AlScO₃ (R3c), (112̄0) surface plane, 7.7 Å thick layer / PBE / E_surf: 1.42 J m⁻²
AlPS4 (I-4) / HSE06@PBE / theoretical largest energy gap near the Fermi level: 3.513 eV / theoretical HOMO-LUMO energy gap ΔEHL: 3.513 eV
WMo₇ (Im3̄m), neutral Mo_{W}, 32-site supercell, μ_Mo at the Mo-rich limit / PET-OMat-S (machine-learned potential) / defect formation enthalpy ΔHf: 0.00 eV
rutile TiO₂, (110) surface plane, 16.2 Å thick layer / r2SCANh / EA: 5.31 eV [experiment: TiO2 (rutile, P42/mnm): electron affinity 4 eV (single crystal, vacuum-reduced n-type, derived using Au work function 4.9 eV, Au Schottky barrier height)]
Cr₂F₃Cl₃ (R3) / rev-vdW-DF2 (remark: doubtful) / harmonic average of the effective mass of holes over crystal directions: 3.415 m_e
LiH₂OBr (Cmcm) / PBE+D2 (remark: doubtful: it includes the strain energy of another functional's geometry) / formation energy from the elements: -1.41 eV atom⁻¹ [experiment: formation enthalpy -662.4 kJ/mol (powder, 298.15 K, National Bureau of Standards evaluation of thermochemical measurements)]
rhombohedral Ca3SiO5 (R3m), Na substituting for Ca (site 3 of 3), 1 in 9 / PBE / lattice parameter along the a axis: 7.247 Å / c: 24.81 Å / mean distance between the dopant and its 6 nearest neighbours: 2.502 Å / change in cell volume per atom: -0.929 %
t-HfO₂, (100) surface plane, 5.3 Å thick layer / HSE06@PBE / ionisation energy: 5.80 eV
Ta₂AsP (Pc) / PBE / enthalpy of mixing ΔH_mix from the I41md end members TaAs and TaP: 20.30 meV per atom
MoTaSe₃Te (P3m1), neutral Te_{Se} (site 3 of 3), 24-atom simulation cell / LDA (remark: doubtful) / DOS within ~0.4 eV of EF: 0.426 states/eV per atom
YZrCo6B4 (P6/mmm) / LAK (remark: doubtful: it includes the strain energy of another functional's geometry) / enthalpy of mixing ΔH_mix from the P6/mmm end members YCo₃B₂ and ZrCo₃B₂: 3.555 meV per atom
GaAlSb₂ (P4̄m2) / PET-OMat-S (machine-learned potential) / V/N: 30.1 A^3/atom